{"compound": "ZnMoO4", "space_group": "P2_1/c", "system": "-1% biaxial strain in the (001) plane", "method": "HSE06 hybrid DFT", "calculated energy band gap [eV]": 5.8, "expt.": "unstrained ZnMoO4 (wolframite, P2/c): band gap = 3.22 eV"}
{"compound": "Ti4Pt4Sn3Si", "space_group": "Pmm2", "method": "LC-ωPBE", "calculated smallest direct gap [eV]": 5.486}
{"compound": "ScInZr2C4", "space_group": "Cmmm", "method": "r2SCAN meta-GGA", "DOS within ~0.2 eV of E_F [states/eV per atom]": 0.529}
{"compound": "delafossite CuAlO2", "space_group": "R-3m", "method": "BEEF-vdW", "V/N [Å³/atom]": 10, "expt.": "volume = 10.04 Å³/atom (diffraction)"}
{"compound": "NaCd2GaSe3S", "space_group": "Cm", "method": "PET-MAD-S 1.6 (machine-learned potential)", "V/N [Å³/atom]": 27}
{"compound": "Ca2La2Ru", "space_group": "P4/mmm", "method": "DFT (PBEsol)", "V/N [Å³/atom]": 34}
{"compound": "LaHS2", "space_group": "P2_1/m", "system": "-3% uniaxial strain along [100]", "method": "PBEsol+D3", "V/N [Å³/atom]": 21}
{"compound": "CaCdSi", "space_group": "P4/nmm", "method": "DFT (PBEsol)", "ab-plane ρ × λ [10⁻¹⁶ Ω m²]": 38.03, "ρλ product along [001] [10⁻¹⁶ Ω m²]": 68.33, "Hill-averaged Poisson ratio": 0.243, "polycrystalline P-wave velocity [km s⁻¹]": 4.861, "shear sound speed (polycrystalline) [km s⁻¹]": 2.834, "Debye temperature Θ_D from the average sound velocity [K]": 331.9}
{"compound": "Zr3AuZn2", "space_group": "P4/mmm", "method": "MACE-MPA-0 (machine-learned potential)", "remark": "without LO-TO splitting", "top zone-centre optical mode [1/cm]": 166}
{"compound": "KInO2", "space_group": "P6_3/mmc", "system": "+1% biaxial strain in the (11-20) plane", "method": "N12", "calculated smallest direct gap [eV]": 2.451}
{"compound": "Cd8Se5Te3", "space_group": "P3m1", "method": "r2SCAN meta-GGA", "ΔH_f [eV per atom]": -0.7}
{"compound": "NbTaC2", "space_group": "P4mm", "method": "optB88-vdW", "calculated energy band gap [eV]": 0.0}
{"compound": "MgHfN2", "space_group": "I4_1/amd", "method": "optB88-vdW", "relative energy vs. the R-3m polymorph [meV atom⁻¹]": -7.07}
{"compound": "NaSe", "space_group": "R3m", "method": "DFT (PBEsol)", "V/N [Å³/atom]": 25}
{"compound": "Mn2CoRu3Sn2", "space_group": "Fmmm", "method": "MACE-MPA-0 (machine-learned potential)", "V/N [Å³/atom]": 15}
{"compound": "Sn3Ge4C3", "space_group": "Cm", "method": "SG4", "remark": "doubtful: the k-mesh, or the interpolation on it, may be too coarse", "DOS within ~0.4 eV of E_F [states/eV per atom]": 0.226}